* orthorhombic CoPt₂Cu [#47]: GGA-PBEsol lowest q = 0 optical phonon frequency ν_opt (minus sign if imaginary) 87.51 cm⁻¹
* hexagonal InCl [#194]: HSE (remark: without LO-TO splitting) top zone-centre optical mode 77 cm⁻¹
* Sc3InN4 [Pm-3m], at 2.5 GPa: HSE12s theoretical direct band gap 1.952 eV
* monoclinic ordered KI₁.₅Br₀.₅ [#12]: GGA-PBEsol (remark: doubtful: the cell and its end members may not have kept one structure) formation energy referenced to the C2/m phases of KBr₂ and KI₂ 48.27 meV per atom
* rhombohedral Au₂Ni₃Sn₂ [#166]: DFT-LDA density of states N(E) averaged over approximately EF ± 0.2 eV 0.452 states/eV per atom
* double perovskite Cs₂NaYF₆: HSE theoretical direct band gap 9.130 eV
* trigonal Mg₂EuAs₂ [#164], -1% biaxial strain in the (0001) plane: PBEsol+D3(BJ)+U cell volume per atom 22.7 Å³ per atom
* wurtzite ZnS [#186], +2.25% shear strain between [1-100] and [0001]: PET-OMat-S+D3(BJ) (machine-learned potential) (remark: without LO-TO splitting) top zone-centre optical mode 340 cm⁻¹ [lab value: unstrained ZnS (F-43m): highest zone-centre phonon 277 cm⁻¹ (Raman scattering at room temperature)]
* rhombohedral V₆WO₁₂ [#148]: HSE magnetic moment 0.63 μ_B/atom
* tetragonal CuGa₃P₂Te₂ [#115], on the lattice of CuGa3P2Se2: HSE theoretical band gap Eg 1.05 eV
* trigonal ordered AlP₀.₂₅As₀.₇₅ [#156]: DFT-LDA theoretical band gap Eg 1.56 eV
* tetragonal ZrPt₂ [#139]: MS-B86bl density of states N(E) averaged over approximately EF ± 0.2 eV 0.627 states/eV per atom, ⟨vF⟩ 3.661 10⁵ m/s
* tetragonal BaScPt₂Zn [#119]: HSE cell volume per atom 22.5 Å³ per atom
* rhombohedral Nb₂Mo₃ [#166]: WC density of states N(E) averaged over approximately EF ± 0.2 eV 0.570 states/eV per atom
* cubic Rb₂NaRhF₆ [#225]: rev-vdW-DF2 theoretical band gap Eg 1.93 eV
* K2Al2P2S [C2/m]: r²SCAN formation energy -0.98 eV/atom
* tetragonal TiGeO₄ [#119], +1% biaxial strain in the (001) plane: r²SCAN theoretical direct band gap 3.051 eV
* tetragonal Na₂InGaSe₄ [#82], at 0.5 GPa: GGA-PBEsol cell volume per atom 27.3 Å³ per atom
* orthorhombic CsRbLi₂Hg₂Te₄ [#35]: GGA-PBEsol orientationally averaged electronic relative permittivity εr,∞ 6.013, zero-frequency electronic refractive index (directional average) 2.452
* trigonal H₂As₂ZrO₆ [#147]: r²SCAN theoretical band gap Eg 5.09 eV
* tetragonal MgSnO₂ [#107], +1% biaxial strain in the (100) plane, other dimensions held: DFT-LDA energy relative to the unstrained structure 1.163 meV per atom, ⟨σ∥⟩ (tension positive) 1.336 GPa
* trigonal Ga₅AlN₂P₄ [#156]: HISS theoretical band gap Eg 0.34 eV
* triclinic Sc₄La₃BiO₁₂ [#1], -2% biaxial strain in the (001) plane: PET-MAD-S 1.6 (machine-learned potential) energy relative to the unstrained structure 7.755 meV per atom, ⟨σ∥⟩ (tension positive) -4.857 GPa
* rhombohedral Lu₂IrNi₃ [#166]: SevenNet-0 (machine-learned potential) lowest q = 0 optical phonon frequency ν_opt (minus sign if imaginary) 54.23 cm⁻¹